Simulation summary

HSE gives CaNiN (space group P42/mmc) a volume of 14.6 Å³ per atom. As measured, CaNiN (P42/mmc) has a volume of 14.98 Å³/atom (diffraction).
PBEsol+DMFT gives B20 CrGe (space group P2<sub>1</sub>3) ([111] axis strained by +1.5%, remaining dimensions unchanged) a largest long-lived d-shell local moment in the paramagnetic state of 1.005 μB, an instantaneous d-shell moment (maximum over sites) of 2.244 μB and a quasiparticle mass enhancement 1/Z of 2.065.
r²SCAN gives a 2D form of B<sub>2</sub>NSb (+0.75% equibiaxial in-plane strain) a lowest zone-center optical phonon frequency (negative if imaginary) of 130.0 cm^-1.
HISS predicts that tetragonal Rh<sub>2</sub>Pt<sub>2</sub>Ni<sub>3</sub>Al<sub>7</sub> (space group P4/mmm) has a computed E<sub>g</sub> of 0.00 eV.